DFT results

CdZnO$_{2}$(11$\bar{2}$0) surface (R3m), 5.0 Å film / DFT-PBEsol / valence band maximum below the vacuum level: 5.70 eV
corundum-type In$_{2}$O$_{3}$(0001) surface (R$\bar{3}$c), 14.6 Å film / revPBE+D3(BJ) / valence band maximum below the vacuum level: 6.28 eV [experiment: In2O3 (Ia-3): ionisation energy = 8.15 eV]
ScInN$_{2}$(010) surface (C2/m), 6.5 Å film / DFT-PBEsol / valence band maximum below the vacuum level: 4.20 eV
BiSbSe$_{3}$, two-dimensional (2D) nanosheet / DFT (LDA) / valence band maximum below the vacuum level: 5.67 eV
orthorhombic GeS (Pnma), two-dimensional (2D) nanosheet, 3 layers / DFT (LDA) / valence band maximum below the vacuum level: 5.36 eV [experiment: GeS (orthorhombic layered, Pnma): ionisation energy = 5.74 eV (XPS)]
PbCd$_{2}$S$_{3}$(100) surface (Imm2), 6.3 Å film / DFT-PBE / valence band maximum below the vacuum level: 5.04 eV
MgCdTe$_{2}$(11$\bar{2}$0) surface (P3m1), 6.9 Å film / DFT (LDA) / valence band maximum below the vacuum level: 5.83 eV
HfSeS (Cm), two-dimensional (2D) nanosheet, 2 layers / PW91 (remark: doubtful) / valence band maximum below the vacuum level: 6.09 eV
hexagonal CsMgCl$_{3}$(11$\bar{2}$0) surface, 7.5 Å film / HSE06@PBE / valence band maximum below the vacuum level: 7.80 eV
Na$_{2}$LiN$_{3}$O$_{6}$(010) surface (Imm2), 5.1 Å film / DFT-PBEsol / valence band maximum below the vacuum level: 5.03 eV
GaAlBi$_{2}$(11$\bar{2}$0) surface (P3m1), 4.5 Å film / RPBE / valence band maximum below the vacuum level: 4.60 eV
GaBN$_{2}$(11$\bar{2}$0) surface (P3m1), 4.3 Å film / HSE06@PBE / valence band maximum below the vacuum level: 6.06 eV
Lu$_{2}$Si$_{3}$N$_{4}$O$_{3}$(100) surface (P$\bar{4}$2$_{1}$m), 11.4 Å film / DFT-r2SCAN / valence band maximum below the vacuum level: 4.85 eV
MgHfN2 (I-42d), (110) surface, 8.6 Å film / DFT-PBE / valence band maximum below the vacuum level: 3.93 eV
diamond-cubic Ge(111) surface, 10.0 Å film, hydrogen-capped / DFT-PBEsol / valence band maximum below the vacuum level: 4.48 eV
In$_{2}$TeS(100) surface (Pmn2$_{1}$), 8.4 Å film / revTPSS / valence band maximum below the vacuum level: 5.34 eV
wurtzite InN (P63mc), (11-20) surface, 3.6 Å film / B3LYP / valence band maximum below the vacuum level: 6.23 eV
orthorhombic MgGeN$_{2}$(100) surface, 5.5 Å film / r2SCAN+D3(BJ)-ATM / valence band maximum below the vacuum level: 5.08 eV
Ge$_{2}$TeSe(11$\bar{2}$0) surface (R3m), 10.1 Å film / DFT-HSE06 / valence band maximum below the vacuum level: 5.03 eV
Bi$_{4}$Sb$_{2}$Te$_{9}$ (C2/m), two-dimensional (2D) nanosheet, 1 layer / PBE+D3(BJ) / valence band maximum below the vacuum level: 5.13 eV
BN, (110)-oriented film, about 9 Å thick, with Al for the outermost B / MS2 / valence band maximum below the vacuum level: 2.94 eV
Bi$_{2}$Sb$_{2}$Se$_{3}$Te$_{3}$ (C2/m), two-dimensional (2D) nanosheet, 1 layer / PBE+D3(BJ) / valence band maximum below the vacuum level: 5.24 eV
GaAl$_{2}$P$_{3}$(11$\bar{2}$0) surface (P3m1), 7.7 Å film / HSE06@PBE / valence band maximum below the vacuum level: 6.11 eV
Rb$_{2}$SiF$_{6}$(110) surface (Fm$\bar{3}$m), 9.2 Å film / HSE06@PBE / valence band maximum below the vacuum level: 9.88 eV
monoclinic AlInGa₄As₆ (Cm, no. 8), (010) surface, 18.2 Å thick layer / HSE06@PBE / valence band maximum below the vacuum level: 5.32 eV
Ge2SiC (P3m1), (11-20) surface, 8.7 Å film / DFT-r2SCAN / valence band maximum below the vacuum level: 4.64 eV
cubic AlP(110) surface, 17.4 Å film / SCAN / valence band maximum below the vacuum level: 5.97 eV
Si$_{2}$GeN$_{4}$(010) surface (P2$_{1}$/m), 7.5 Å film / DFT-PBE / valence band maximum below the vacuum level: 5.84 eV
HfZrSe$_{4}$, two-dimensional (2D) nanosheet / BLYP / valence band maximum below the vacuum level: 5.38 eV
SnGeSi$_{4}$(010) surface (Cm), 8.0 Å film, hydrogen-capped / DFT-HSE06 / valence band maximum below the vacuum level: 5.12 eV
NaZnSb, (100)-oriented film, about 9 Å thick, with Mg for the outermost Zn / HSEsol / valence band maximum below the vacuum level: 3.86 eV
YInAl$_{2}$N$_{4}$(11$\bar{2}$0) surface (R3m), 6.3 Å film / DFT-PBEsol / valence band maximum below the vacuum level: 4.30 eV